NbVMo₂ (space group P4/mmm) by AM05 -> density of electronic states g(E) within roughly 0.2 eV on either side of the Fermi level 0.664 states/eV per atom, mean carrier speed at the Fermi energy 6.843 10⁵ m/s
TaMo₂CN₂ (space group Cm) by LDA (remark: doubtful: it includes the strain energy of another functional's geometry) -> E_form -0.84 eV/atom
w-BN, sheared by +2.25% between the [112̄0] and [11̄00] axes by PBEsol+D3(BJ) -> lowest ω_opt(Γ) (< 0 if imaginary) 468.2 1/cm
TiAuGa₂ (space group P4/mmm), at the lattice parameters of TiAuAl₂ by PBEsol (remark: without LO-TO splitting) -> highest Γ-point phonon frequency 253 1/cm
CoPtAl₂ (space group Pmc2₁) by PET-OMat-S (machine-learned potential) -> Hill-averaged shear modulus GH 52.81 GPa, E_Hill 141.7 GPa, Poisson's ratio (Hill) 0.341, polycrystalline P-wave velocity 4.894 km s⁻¹, transverse elastic wave velocity in the polycrystal 2.403 km s⁻¹, Debye temperature ΘD from the average sound velocity 333.5 K
ordered CaAuP₀.₅Sb₀.₅ (space group P3m1), at a pressure of 3 GPa by HSEsol+SOC -> average volume per atom 21.3 A^3/atom
Nb₄Mo₃Pt (space group Pmmm) by r2SCAN -> E_form -0.25 eV/atom
Rh₄ZnGe₂ (space group P4/mmm) by LDA -> calculated energy gap 0.00 eV
Ru₅Ni (space group P4/mmm) by HSE06 -> E_form 0.21 eV/atom
La₂NbAsO₈ (space group I4̄m2) by WC (remark: doubtful) -> harmonic average of the effective mass of holes over crystal directions 1.838 m₀
antiperovskite Ca3SnO (space group Pm-3m), +0.75% biaxial strain in the (110) plane by LDA -> average volume per atom 21.5 A^3/atom; vs experiment: unstrained Ca3SnO (Pm-3m): volume 22.59 Å³/atom (diffraction)
ordered ZrNb₀.₅Ta₀.₅N₂ (space group Pmm2) by r2SCAN -> E_form -1.54 eV/atom
Pt₄NbV₃ (space group I4/mmm) by LDA -> density of electronic states g(E) within roughly 0.2 eV on either side of the Fermi level 0.717 states/eV per atom
InGaO₃ (space group R3c) by PET-MAD-S 1.6 (machine-learned potential) -> orientation-averaged phonon thermal conductivity at room temperature 11.51 W/m-K, basal-plane (⊥ c) lattice thermal conductivity at room temperature 11.29 W/m-K, κL,c(300 K) 11.95 W/m-K, κl,avg (300 K, no isotope scattering) 11.55 W/m-K
ordered Sr₀.₅Ca₀.₅Hg₂ (space group Cm) by r2SCAN-L -> average volume per atom 27.6 A^3/atom
ordered In₀.₂₅Ga₀.₇₅P₀.₇₅Sb₀.₂₅ (space group R3m), (0001) biaxial strain, ε = -0.5% by r2SCAN -> average volume per atom 23.5 A^3/atom
MgTiCu2Ga2 (space group P-3m1) by PET-OMAD-S (machine-learned potential) -> c44 33.94 GPa, Poisson's ratio (Hill) 0.260, polycrystalline P-wave velocity 4.939 km s⁻¹, transverse elastic wave velocity in the polycrystal 2.812 km s⁻¹, Debye temperature ΘD from the average sound velocity 378.3 K
CuNb₂O₆ (space group P1̄) by TASK (remark: not the ground state) -> net magnetization 0.11 Bohr magnetons per atom
ordered Cd₀.₇₅Zn₀.₂₅Te (space group P4̄3m) by PBEsol -> average volume per atom 32.5 A^3/atom
Li₂O (space group Fm3̄m), +1.5% strain applied along the [001] axis by r2SCAN+D4 -> strain energy 1.192 meV atom⁻¹, applied uniaxial stress (σ > 0 for tension) 3.216 GPa
ordered Ca₂Se₀.₅S₂.₅ (space group Cm) by r2SCAN -> mean distance between the calcium site and the 7 closest atoms 2.952 angstrom
Cs₂CuAgPo₂ (space group P4̄m2) by PBEsol (remark: doubtful: the cell and its end members may not have kept one structure) -> ΔH_mix relative to CsAgPo (P4/nmm) and CsCuPo (P4/nmm) 19.01 meV atom⁻¹
Zr₃MoRh₂ (space group P4/mmm) by PBEsol -> K0 175 GPa
Sc₃Zr (space group Cmmm) by HSE06 (remark: doubtful: it includes the strain energy of another functional's geometry) -> E_form 0.08 eV/atom